Computed values

With PBEsol, we obtain for ordered In0.5Ga0.5P (space group P-4m2) (superlattice with 4/4 periodicity) a volume per atom of 22.7 Å^3/atom.
With TM, we obtain for MgYAgCu (space group F-43m) a volume per atom of 19.3 Å^3/atom.
With MACE-MPA-0 (machine-learned potential), we obtain for BiSb3Ge2O10 (space group P1) a volume per atom of 15.6 Å^3/atom.
In experiments on unstrained SiO2 (P3121), the volume is 12.58 Å³/atom (diffraction). Calculations on β-cristobalite SiO2 (space group I-42d) (+1.6% biaxial strain in the (001) plane) with MACE-MPA-0 (machine-learned potential) yield a volume per atom of 16.2 Å^3/atom.
Calculations on Zn4AlGa3P4O4 (space group P1) with r²SCAN yield a volume per atom of 15.6 Å^3/atom.
Calculations on SnPd2La2As (space group P-6m2) (at 2 GPa) with r²SCAN+SOC yield a volume per atom of 23.8 Å^3/atom.
Calculations on Sn5PbSe6 (space group C2/m) with PBEsol yield a volume per atom of 26.6 Å^3/atom.
Calculations on Hg2AgBSe4 (space group Pmn2_1) with PET-MAD-S 1.6 (machine-learned potential) yield a volume per atom of 24.1 Å^3/atom.
As measured, GaS (P63/mmc) has a volume of 21.57 Å³/atom (diffraction). Calculations on GaS (space group R-3m) with PET-OMat-S+D3(BJ) (machine-learned potential) yield a volume per atom of 21.5 Å^3/atom.
With PBEsol, we obtain for SnSi2Ge3 (space group Cm) ((001) in-plane biaxial strain of -2%) a volume per atom of 22.8 Å^3/atom.
Calculations on Cu2Pt3Ge (space group Cmmm) with HSE06 yield a volume per atom of 13.9 Å^3/atom.
Calculations on ordered Ge0.5Si2.5C (space group Pmm2) (uniaxial [100] strain of +1.2%) with HSE06 yield a volume per atom of 14.9 Å^3/atom.
Measurements on InAgSe2 (I-42d) find a volume of 27.27 Å³/atom (diffraction). With LDA, we obtain for chalcopyrite InAgSe2 a volume per atom of 27.0 Å^3/atom.
With PBEsol, we obtain for VCsS2 (space group C2/c) a volume per atom of 28.9 Å^3/atom.
Calculations on AlMg2AgTe4 (space group I-42m) (at 1.5 GPa) with SevenNet-0 (machine-learned potential) yield a volume per atom of 31.7 Å^3/atom.
With HSE06, we obtain for AlCuF6 (space group R-3) a volume per atom of 11.1 Å^3/atom.
With BEEF-vdW, we obtain for NiSc2La (space group P4/mmm) a volume per atom of 23.1 Å^3/atom.
With LDA, we obtain for GaAl3As2PSb (space group Pm) a volume per atom of 23.1 Å^3/atom.
With r²SCAN, we obtain for AgBa2LiSb2 (space group P-6m2) a volume per atom of 31.9 Å^3/atom.
Calculations on NaPS2 (space group C2/c) with N12 yield a volume per atom of 21.2 Å^3/atom.
With PBEsol, we obtain for CdPbGeO4 (space group Pmc21) a volume per atom of 13.8 Å^3/atom.
Calculations on ZrAuCuZn (space group F-43m) with r²SCAN+SOC yield a volume per atom of 16.3 Å^3/atom.
With PET-OMat-S (machine-learned potential), we obtain for Y4Ga3Si (space group Cm) a volume per atom of 23.5 Å^3/atom.
Calculations on CdNaCs2F6 (space group Fm-3m) with AM05 yield a volume per atom of 17.7 Å^3/atom.
With SevenNet-l3i5 (machine-learned potential), we obtain for Ti2B (space group R3m) a volume per atom of 12.7 Å^3/atom.
With PBEsol, we obtain for Zn2CuSc (space group Fm-3m) a volume per atom of 14.6 Å^3/atom.
Calculations on CdZn4SSe4 (space group R3m) with PET-OMat-S (machine-learned potential) yield a volume per atom of 24.1 Å^3/atom.
With r²SCAN, we obtain for In4PAsSb2 (space group I-42m) a volume per atom of 31.0 Å^3/atom.
With r²SCAN, we obtain for InGaAl4N6 (space group P3m1) a volume per atom of 11.4 Å^3/atom.
With r²SCAN, we obtain for Hf2N2S (space group I4/mmm) a volume per atom of 20.0 Å^3/atom.
Calculations on Sn6STe5 (space group P-3m1) (at 1 GPa) with PET-OMat-S (machine-learned potential) yield a volume per atom of 30.7 Å^3/atom.
Calculations on CuSiAsS (space group R3m) with r²SCAN yield a volume per atom of 19.0 Å^3/atom.